First-principles data

Hf1 O6 Si2 (C2, #5) by HSE06 -> computed smallest valence-to-conduction band gap at the same k-point 6.962 eV
ordered Mg0.25Zn0.75O (Amm2, #38), +0.75% uniaxial strain along [001] by HSE06@PBE -> computed VBM–CBM gap 3.0 eV; vs experiment: Mg0.25Zn0.75O (alloy, wurtzite, P63mc): band gap = 3.8 eV (film, 300 K, optical absorption)
In4AlGa3N7P (Pm), +1.5% biaxial strain in the (001) plane by PBE -> maximum first-shell bond length around phosphorus 2.480 Å, lattice strain Δd/d0 of the (001) planes -1.173 %
C2 Ge1 Ti4 Zn1 (P-6m2, #187), -1% biaxial strain in the (10-10) plane by PBE -> density of states within about 0.2 eV of the Fermi energy 0.496 states/eV per atom, strain energy 2.774 meV/atom, mean in-plane stress σ∥ (positive = tensile) -3.008 GPa
As1 N2 Sb1, two-dimensional structure by PBE -> a 5.161 Å, unit cell dimension b 5.181 Å, mean nearest-neighbor separation 1.953 Å, vertical distance between the top and bottom atoms 2.483 Å, shortest As–neighbor distance in the first coordination shell 1.900 Å, maximum first-shell bond length around arsenic 1.948 Å
Ba1 O6 Sn1 Ti2 (Pmm2, #25) by PBEsol+U -> reciprocal of the direction-averaged inverse hole effective mass 0.647 m₀
La1 Nb1 O3 (Pm-3m, #221) by SevenNet-l3i5 (machine-learned potential) (remark: without LO-TO splitting) -> top zone-centre optical mode 664 cm-1
C (Fd-3m), at 1.5 GPa by PET-OMAD-S (machine-learned potential) -> atomic volume 6 Å³/atom; vs experiment: C (Fd-3m) at ambient pressure: volume = 5.67 Å³/atom (313 K, diffraction)
As1 Pb2 S6 Ta1 (C2/m, #12) by PBE -> atomic volume 23 Å³/atom
Al1 As1 Sc1 Ta1 (Pmmn, #59) by PBEsol -> density of states within about 0.2 eV of the Fermi energy 0.391 states/eV per atom
Ag2 Cl6 Li1 Sc1 (Fm-3m, #225) by PBE (remark: doubtful) -> reciprocal of the direction-averaged inverse hole effective mass 1.468 m₀
Co2 Cu1 W1 (P3m1, #156) by EAM (force field) (remark: without LO-TO splitting) -> top zone-centre optical mode 277 cm-1
IrAl2 (P4/mmm) by PBEsol -> atomic volume 17 Å³/atom
Cd4 Pb4 S7 Se1 (Cm, #8), +2.4% uniaxial strain along [001] by PBE0@PBE -> computed VBM–CBM gap 2.6 eV
hexagonal La2O3 (P-3m1, #164), -1.5% biaxial strain in the (0001) plane by PBE+D3(BJ) -> computed smallest valence-to-conduction band gap at the same k-point 3.986 eV; vs experiment: La2O3 (C-form, Ia-3): optical gap = 5.6 eV (film, onset of strong absorption, UV absorption edge)
Hf2 O8 Ta1 Zr1 (Pmm2, #25), +1% biaxial strain in the (001) plane, other dimensions held by PBEsol (remark: doubtful) -> density of states within about 0.4 eV of the Fermi energy 0.290 states/eV per atom
TaSbO5 (Pm), +0.8% biaxial strain in the (100) plane by PBE -> reciprocal of the direction-averaged inverse hole effective mass 2.054 m₀
ordered Cd0.5Hg0.5S (Cm, #8) by Stillinger-Weber (force field) -> polycrystalline shear modulus in the Voigt-Reuss-Hill approximation 32.22 GPa, E_VRH 82.90 GPa, isotropic Poisson ratio (VRH) 0.286, longitudinal sound velocity vl (polycrystalline) 4.145 km s⁻¹, polycrystalline transverse sound velocity 2.268 km s⁻¹, Debye temperature ΘD from the average sound velocity 257.5 K
Cs1 Pt2 Se3 (R-3m, #166), on the lattice of CsPt2S3 by LAK (remark: doubtful) -> reciprocal of the direction-averaged inverse hole effective mass 1.201 m₀
Ba1 Ca1 O6 Ti2 (P4/mmm, #123), +4.5% biaxial strain in the (110) plane by MACE-MPA-0 (machine-learned potential) -> atomic volume 13 Å³/atom
ordered MoSe1.5Te0.5 (P3m1, #156), +2.4% uniaxial strain along [11-20] by PBE+D3(BJ) -> mean ε_trans -0.466 %
W2CO (Cc) by r2SCAN -> atomic volume 11 Å³/atom
Al4 Co2 Rh1 Ru1 (Pmm2, #25), +1.5% uniaxial strain along [001], other dimensions held by PBEsol -> mean nearest-neighbor separation 2.490 Å, shortest Co–neighbor distance in the first coordination shell 2.441 Å, maximum first-shell bond length around cobalt 2.937 Å
Ag1 In1 Te2 (P4/mmm, #123) by PBEsol -> density of states within about 0.2 eV of the Fermi energy 0.429 states/eV per atom, ⟨vF⟩ 8.135 10⁵ m/s, ΔE (vs. R3m phase) 27.08 meV/atom
CaLiO2 (P4/mmm) by PBEsol -> density 2.911 g/cm^3, mean nearest-neighbor separation 2.028 Å, a 3.765 Å, c 3.180 Å, average nearest-neighbor distance at the 4-coordinate Li site 1.882 Å
Cr1 Li1 S1 Se1 (Cm, #8) by PBEsol -> atomic volume 16 Å³/atom
Mo2 S8 Ta1 W1 (Pmm2, #25), +2.4% uniaxial strain along [100] by GFN1-xTB (tight binding) -> density of states within about 0.4 eV of the Fermi energy 0.276 states/eV per atom, strain energy 4.469 meV/atom, uniaxial tensile stress (negative in compression) 3.266 GPa
Si6 Ti1 W1 Zr1 (P2, #3) by r2SCAN -> density of states within about 0.2 eV of the Fermi energy 0.237 states/eV per atom
Hg2 K2 P1 Sb1 (P-6m2, #187) by PBEsol -> atomic volume 31 Å³/atom
ordered Sn0.5Si0.5O2 (Cmmm, #65) by PBE -> lowest Γ-point phonon frequency excluding acoustic modes (imaginary reported as negative) 133.5 cm-1
Co1 Fe2 Pt2 Ru3 (Pmm2, #25) by PBEsol -> density of states within about 0.2 eV of the Fermi energy 1.146 states/eV per atom, spin polarization ratio near the Fermi energy 4.82 %, maximum local spin moment 2.742 Bohr magnetons
Mn1 P1 V1 (P4/nmm, #129), +1% biaxial strain in the (110) plane by MACE-MPA-0 (machine-learned potential) -> strain energy 3.244 meV/atom, mean in-plane stress σ∥ (positive = tensile) 4.304 GPa